{"formula": "Cs2SnI6 double perovskite", "xc": "r²SCAN+rVV10", "volume [A^3/atom]": 43.5, "experimental value": "volume = 43.67 Å³/atom (293 K, diffraction)"}